When a free-standing 2D crystal of NbSeTe is calculated with DFT-LDA (remark: without LO-TO splitting), the highest zone-center phonon frequency is 282 cm⁻¹.

We ran GW (G0W0@PBE) on B₃PAs₂ (Imm2, #44) and found that its computed band gap is 1.82 eV.

We ran GLLB-SC on α-GeSe (Pnma, #62) ((100) biaxial strain, ε∥ = -2.4%, ε⊥ = 0) and found that its computed smallest direct gap is 0.915 eV. Measurements on unstrained GeSe (orthorhombic layered, Pnma) find a smallest direct gap of 1.21 eV (300 K, photoreflectance).

We ran r2SCAN+rVV10 on Ga2Sb2SeTe5 (Cm) (on the lattice of In2Sb2SeTe5) and found that its computed smallest direct gap is 0.514 eV.

When SiGe7 (Pmm2) is calculated with PET-MAD-S 1.6 (machine-learned potential), the formation energy is 0.02 eV per atom.

When GeSiN₂O (Cm, #8) ([001] axis strained uniaxially by -1.2%) is calculated with DFT (PBEsol), the longest distance from Si to its first shell of neighbours is 1.741 Å and the mean transverse strain is 0.163 %.

We ran DFT (PBEsol) on Fe₂Pt₂PdNi₃ (Pmm2, #25) ([001] axis strained uniaxially by -3%) and found that its density of states within about 0.2 eV of the Fermi level is 0.880 states/eV per atom, its spin polarisation near the Fermi level is -56.90 %, its largest spin moment on one atom is 3.039 μB, its energy relative to the unstrained cell is 6.437 meV/atom and its uniaxial stress, positive in tension is -5.116 GPa.

We ran DFT (PBEsol) on Ni2ZnGe (Fm-3m) and found that its elastic constant C44 is 83.56 GPa and its Poisson's ratio (Hill average) is 0.394.

When GaPO₄ (I4̄, #82) (in the unit cell of AlPO₄) is calculated with MACE-MPA-0 (machine-learned potential), the shear modulus (Hill average) is 20.41 GPa, the Young's modulus (Hill average) is 47.54 GPa, the elastic constant C11 is 60.91 GPa, the elastic constant C12 is -12.77 GPa, the elastic constant C13 is 17.64 GPa and the elastic constant C33 is 51.04 GPa.

When ZrNb₃ (Cmmm, #65) ((001) biaxial strain, ε∥ = +2.4%, ε⊥ = 0) is calculated with DFT (PBEsol), the mean distance to the nearest neighbour is 2.815 Å, the shortest distance from Zr to its first shell of neighbours is 2.973 Å and the longest distance from Zr to its first shell of neighbours is 3.499 Å.

When L12 TiAl₃ (Pm3̄m, #221) is calculated with LAK (remark: doubtful: it includes the strain energy of another functional's geometry), the formation energy is -0.41 eV per atom. In experiments on TiAl3 (I4/mmm), the formation enthalpy is -34 kcal/mol.

When LiRhAl₂ (Fm3̄m, #225) (+1% biaxial strain parallel to (001)) is calculated with PET-OMat-S (machine-learned potential), the energy relative to the unstrained cell is 0.786 meV/atom and the mean in-plane stress, positive in tension is 0.978 GPa.